DFT results

KSr2AsI2 in P-6m2, lattice parameters set to RbSr2AsI2 values | PBEsol | lowest zone-centre optic mode frequency (negative when imaginary) 40.15 cm⁻¹
Sn6SSe2Te3 in C2 | optB86b-vdW (remark: doubtful: it includes the strain energy of another functional's geometry) | formation energy from the elements -0.40 eV per atom
lutetium niobium silicide LuNbSi2 in Pmc21 | PBEsol | density of states N(E) averaged over approximately E_F ± 0.2 eV 0.265 states/eV per atom
gallium nitride GaN, -1% biaxial strain parallel to (0001) | PET-OMat-S (machine-learned potential) | elastic strain energy 3.085 meV/atom | mean in-plane stress σ_∥ (positive = tensile) -4.226 GPa
vanadium niobium oxide VNbO4 in Cmmm | PBE | density of states N(E) averaged over approximately E_F ± 0.2 eV 0.557 states/eV per atom | spin polarization near E_F 84.53 % | maximum local spin moment 1.596 Bohr magnetons
high quartz (SiO2), +2.4% (0001) biaxial strain, out-of-plane dimension fixed | PBEsol | mean in-plane stress σ_∥ (positive = tensile) 6.447 GPa
indium sulfide InS, two-dimensional (2D) nanosheet, uniaxial Δa/a_0 = -1.2%, with a the shortest lattice vector | CHGNet 0.3.0 (machine-learned potential) | elastic strain energy 0.312 meV/atom | σ_2D (uniaxial, tensile positive) -0.210 N/m
scandium yttrium tantalum oxide ScYTa2O8 in C2 | PBE | avg. NN distance at the Sc site (8 neighbors) 2.290 Å
BaSr2Ti3O9 in P-3m1, -1% biaxial strain in the (11-20) plane | SevenNet-0 (machine-learned potential) | volume 12.4 Å^3/atom
intermetallic AgZn in P4/mmm, input structure: Cmmm, No. 65 | revPBE+D3(BJ) | density of states N(E) averaged over approximately E_F ± 0.2 eV 0.235 states/eV per atom | total-energy difference E − E_P4/mmm -6.57 meV/atom
intermetallic Ni3Cu3Sn2 in Pm | MACE-MPA-0 (machine-learned potential) (remark: without LO-TO splitting) | highest optical phonon frequency at Γ 218 cm⁻¹
WMo3S4Se4 in Pm | HSE06@PBE | calculated smallest direct gap 1.608 eV
Mg2Zn2S3Se in P3m1 | PBEsol | electron band mass 0.18 m_e
Pb2SnTiO6 in Pmm2 | SevenNet-l3i5 (machine-learned potential) | lowest zone-centre optic mode frequency (negative when imaginary) 43.37 cm⁻¹
ruthenium niobium selenide RuNbSe4 in P-6m2 | rev-vdW-DF2 | density ρ 6.753 g/cm³ | average nearest-neighbor distance 2.553 Å | lattice constant a 3.443 Å | c-axis lattice parameter 12.22 Å | avg. NN distance at the Ru site (6 neighbors) 2.502 Å
hafnium tantalum nickel silicide Hf2TaNi2Si3 in Cm, -2.4% (001) biaxial strain, out-of-plane dimension fixed | PBEsol (remark: doubtful) | elastic strain energy 25.95 meV/atom
gallium aluminum oxide GaAlO3 in Cm, -2% biaxial strain parallel to (010) | LDA | electron band mass 0.31 m_e
thortveitite (Sc2Si2O7) in C2/m | PBEsol0 | calculated energy band gap 7.06 eV
GeTiSe4 in Cmmm | PBE | formation energy from the elements -0.45 eV per atom
NbWTi2O8 in Immm, +3% uniaxial strain along [100] | r²SCAN | volume 11.1 Å^3/atom
SnZnSeTe in P3m1 | PBE | orientationally averaged effective hole mass (harmonic average) 0.479 m_e
W2TiGeSi5 in I4mm, +2% biaxial strain parallel to (001) | PBEsol | lattice constant a 3.270 Å | c-axis lattice parameter 23.91 Å | density ρ 8.165 g/cm³ | average nearest-neighbor distance 2.619 Å | minimum distance from Si to its nearest neighbors 2.595 Å | largest Si–ligand distance in the first coordination shell 2.771 Å
tantalum tungsten nitride TaWN2 in Pmm2, -1.5% biaxial strain parallel to (100) | PET-OMat-S (machine-learned potential) | volume 10.5 Å^3/atom
ReSTe in P-6m2 | r2SCAN+D3(BJ) | formation energy from the elements -0.06 eV per atom
SiSe2 in P63/mmc | rev-vdW-DF2 | calculated energy band gap 0.00 eV; vs experimental value: SiSe2 (phase not stated): band gap = 2.4 eV
intermetallic ThCu2Sn2 in P4/nmm | optB86b-vdW | density of states N(E) averaged over approximately E_F ± 0.2 eV 0.299 states/eV per atom
Cd2MnSeTe2 in Imm2, -1% biaxial strain parallel to (001) | PBEsol (remark: doubtful: the gap is so narrow that the bands may be inverted) | orientationally averaged effective hole mass (harmonic average) 0.114 m_e
manganese aluminum phosphide Mn2AlP2 in Cmmm | MACE-MPA-0 (machine-learned potential) (remark: doubtful: it relaxed to a cell whose proportions differ from the given one's by over 8%; without LO-TO splitting) | highest optical phonon frequency at Γ 302 cm⁻¹
LiF in Pm-3m, at 6 GPa | GW (G0W0 from PBE) | calculated energy band gap 12.54 eV; vs experimental value: LiF (Fm-3m) at ambient pressure: optical gap = 12.6 eV (lowest exciton)
Bi2SeTe2, two-dimensional (2D) nanosheet | LDA (VWN) | orientationally averaged effective hole mass (harmonic average) 0.719 m_e
ordered ZnS0.5Se0.5 in P3m1 | MS2 (remark: doubtful: it includes the strain energy of another functional's geometry) | formation energy from the elements -0.71 eV per atom
hafnium zirconium titanium selenide HfZrTiSe6, two-dimensional (2D) nanosheet, under an in-plane biaxial strain of +1.5% | PBEsol | elastic strain energy 3.785 meV/atom | mean in-plane stress (σ_xx + σ_yy)/2 (negative in compression) 1.183 N/m